{"formula": "K1 O3 Ta1", "sg": "R-3", "xc": "HSE06", "atomic volume [A^3/atom]": 15.3, "expt.": "K1 O3 Ta1 (Pm-3m): volume = 12.69 Å³/atom (298 K, diffraction)"}
{"formula": "ordered Cd0.6Zn0.4S0.8Se0.2", "sg": "R3m", "case": "uniaxial strain ∥ [11-20]: -0.5%", "xc": "r2SCAN+D3(BJ)-ATM", "atomic volume [A^3/atom]": 23.3}
{"formula": "Nb5 Pd1", "sg": "Cmmm", "case": "+2% isotropic strain within the (010) plane", "xc": "optPBE-vdW", "atomic volume [A^3/atom]": 18.0}
{"formula": "Hf1 Se6 Zr2", "sg": "P-31m", "xc": "HSE06+D3", "atomic volume [A^3/atom]": 25.8}
{"formula": "Al1 B1 N2", "sg": "Pm", "case": "+1.2% isotropic strain within the (100) plane", "xc": "r2SCAN+rVV10", "atomic volume [A^3/atom]": 9.6}
{"formula": "Cu2 Ni1 Sn1", "sg": "P4/mmm", "xc": "r2SCAN-L", "atomic volume [A^3/atom]": 13.7, "expt.": "Cu2 Ni1 Sn1 (Fm-3m): volume = 13.26 Å³/atom (diffraction)"}
{"formula": "Mg3 Se4 V1", "sg": "P-43m", "xc": "PET-OMat-S (machine-learned potential)", "atomic volume [A^3/atom]": 29.1}
{"formula": "α-Ti", "sg": "P63/mmc", "case": "uniaxial strain ∥ [11-20]: -0.5%", "xc": "r2SCAN+rVV10", "atomic volume [A^3/atom]": 17.1, "expt.": "unstrained Ti (P63/mmc): volume = 17.66 Å³/atom (diffraction)"}
{"formula": "Mo2 Pt1 Ti3", "sg": "P4/mmm", "case": "at a pressure of 2 GPa", "xc": "EAM (force field)", "atomic volume [A^3/atom]": 16.2}
{"formula": "In1 V2", "sg": "I4/mmm", "xc": "PBEsol", "atomic volume [A^3/atom]": 15.5}
{"formula": "F6 Li2 Pb1", "sg": "P-31m", "xc": "LDA", "atomic volume [A^3/atom]": 10.8}
{"formula": "ordered Ca2CdSb0.5As0.5Bi", "sg": "Cm", "xc": "PBEsol", "atomic volume [A^3/atom]": 28.2}
{"formula": "Fr1 In1 S2", "sg": "C2/c", "xc": "r2SCAN+D3(BJ)", "atomic volume [A^3/atom]": 35.0}
{"formula": "Au2 Mg1 Ta1", "sg": "Pmmm", "xc": "r2SCAN", "atomic volume [A^3/atom]": 17.3}
{"formula": "Co1 Ge2 Ru1 Sr1", "sg": "I-4m2", "xc": "GAM", "atomic volume [A^3/atom]": 18.9}
{"formula": "CsMgAuTe2", "sg": "Cmme", "xc": "PBEsol", "atomic volume [A^3/atom]": 34.4}
{"formula": "Hf2 Pt1 V3", "sg": "R-3m", "case": "uniaxial strain ∥ [0001]: -1.5%", "xc": "HSE06", "atomic volume [A^3/atom]": 16.1}
{"formula": "Ca1 Ga2 N4 Si1", "sg": "I-42m", "xc": "SevenNet-0 (machine-learned potential)", "atomic volume [A^3/atom]": 12.1}
{"formula": "C3 Ca3 Se1", "sg": "P-6m2", "case": "+1% isotropic strain within the (0001) plane", "xc": "PBEsol", "atomic volume [A^3/atom]": 18.8}
{"formula": "Sr2CdAsSb", "sg": "Cmc21", "case": "+1% biaxial strain in the (010) plane", "xc": "PBEsol", "atomic volume [A^3/atom]": 30.7}
{"formula": "Ca1 Pb2 Sn1 Te4", "sg": "P4/mmm", "xc": "PBEsol", "atomic volume [A^3/atom]": 32.5}
{"formula": "cubic VFeSb", "case": "uniaxial strain ∥ [001]: +1.5%", "xc": "PBEsol", "atomic volume [A^3/atom]": 15.7}
{"formula": "ordered Si0.5Sn0.5", "sg": "Pmma", "case": "+2.4% isotropic strain within the (001) plane", "xc": "PBEsol", "atomic volume [A^3/atom]": 27.2}
{"formula": "L12 ScRh3", "xc": "PBEsol", "atomic volume [A^3/atom]": 14.6, "expt.": "volume = 14.83 Å³/atom (diffraction)"}
{"formula": "In1 O2 Rb1", "sg": "R3m", "xc": "r2SCAN", "atomic volume [A^3/atom]": 15.6}
{"formula": "Al3 Au4", "sg": "I4/mmm", "xc": "PET-OMat-S (machine-learned potential)", "atomic volume [A^3/atom]": 16.9}
{"formula": "Pb2 Se3", "sg": "R-3m", "xc": "LDA", "atomic volume [A^3/atom]": 25.6}
{"formula": "Br3 Cl1 K1 Pd1 Tl1", "sg": "Pm", "xc": "SCAN+rVV10", "atomic volume [A^3/atom]": 31.8}
{"formula": "O2 S2 Sb4 Se1 Te1", "sg": "Cm", "xc": "r2SCAN+D3(BJ)-ATM", "atomic volume [A^3/atom]": 24.1}
{"formula": "PtZnAg2", "sg": "P4mm", "xc": "PBEsol", "atomic volume [A^3/atom]": 15.3}
{"formula": "Al1 Zr2", "sg": "I4/mcm", "xc": "PET-MAD-S 1.6 (machine-learned potential)", "atomic volume [A^3/atom]": 21.3}
{"formula": "Al1 In5 N1 P5", "sg": "Cm", "xc": "PBEsol", "atomic volume [A^3/atom]": 22.7}